Within LDA, hcp Li is found to have a cell volume per atom of 18.9 Å^3/atom. Measurements on it find a volume of 21.34 Å³/atom (78 K, diffraction).
Within PBEsol, weberite-type La3NbO7 in Pnma, #62 (under biaxial strain of -2.4% in the (100) plane) is found to have a cell volume per atom of 14.4 Å^3/atom. In the lab, unstrained La3NbO7 (Pnma) shows a volume of 14.94 Å³/atom (diffraction).
SbOCl in P4/nmm, #129 was studied in rev-vdW-DF2, where its cell volume per atom equals 17.8 Å^3/atom. In the lab, SbOCl (P21/c) shows a volume of 22.66 Å³/atom (diffraction).
Within EAM (force field), Ti3FeCu in Fmmm, #69 is found to have a cell volume per atom of 15.9 Å^3/atom.